LuY2BeB5 in Amm2; r²SCAN, from the optical spectrum; Drude plasma frequency 4.41 eV
delafossite copper gallium oxide; r²SCAN+rVV10; density 6.36 g/cm³; E_hull (compound itself excluded from the hull) -13 meV atom⁻¹; E_coh per atom 4.77 eV/atom; vs experiment: density = 6.034 g/cm³ (X-ray)
K2NiF4-type barium orthoplumbate; r²SCAN+rVV10; average volume per atom 17.5 A^3/atom; vs experiment: volume = 17.53 Å³/atom (diffraction)
Cs3Ag3As2 in R-3m; GGA-PBEsol; average volume per atom 31.7 A^3/atom
WI4F2 in I4/m; r²SCAN+rVV10; average volume per atom 29.6 A^3/atom
SrCaHg in Pnma; HSE06; density 5.03 g/cm³; E_hull (compound itself excluded from the hull) -14 meV atom⁻¹
phosphorus triiodide in R-3; HSE06; calculated direct band gap 2.91 eV
Cd3Te2I2 in P-4m2; r²SCAN+rVV10; electron DOS mass 0.17 m0; m*e along the lightest axis 0.17 m0; largest principal value of the conduction-band effective mass tensor 0.20 m0; splitting between the lowest and next conduction bands at the conduction band minimum 1.61 eV; m*_DOS,h 1.80 m0; lowest hole effective mass in any crystal direction 0.64 m0
ZnHfN2 in P3m1; r²SCAN+rVV10; density 9.44 g/cm³; E_hull (compound itself excluded from the hull) -66 meV atom⁻¹; E_coh per atom 5.72 eV/atom
PdPtCu2 in P-6m2; GGA-PBEsol; magnetic moment 0.00 μ_B/atom
Na2SnI4 in P-1, gap: HSE06, wavelength: 589, thickness: 500; r²SCAN with independent particles and HSE06's gap, at long wavelengths; zero-frequency IPA refractive index n(0) 2.19; zero-frequency birefringence at the independent-particle level 0.172
NaSc4Se5 in Immm; r²SCAN+rVV10; density 4.79 g/cm³; E_hull (compound itself excluded from the hull) 26 meV atom⁻¹; E_coh per atom 4.98 eV/atom; electronic density of states at the Fermi level N(EF) 0.43 per eV per atom
Ra2Ba3Ge3 in I4cm; r²SCAN; magnetic moment 0.00 μ_B/atom
Na2AuP in Cmcm, temperature: 300; Boltzmann equation in PET-MAD (on a structure that the potential relaxed and DFT didn't); orientationally averaged κph at T = 300 K from the BTE with MLIP force constants 1.20 W/(m K); largest principal value of the lattice thermal conductivity tensor at 300 K (machine learning interatomic potential, phonon BTE) 1.30 W/(m K); smallest eigenvalue of κ_lat (ML potential, phonon BTE, T = 300 K) 1.20 W/(m K); ratio of largest to smallest principal lattice thermal conductivity at 300 K from the phonon Boltzmann equation with a machine-learnt potential 1.08; direction-averaged LTC in the isotopically pure limit at 300 K (MLP-based phonon BTE) 1.20 W/(m K); average phonon linewidth-to-frequency ratio at 300 K from the Boltzmann transport equation with a machine-learned interatomic potential 5.5 %
La3AlO6 in Cmc2_1; r²SCAN; static dielectric constant 17.3
InRhF6 in R-3; HSE06; calculated direct band gap 4.10 eV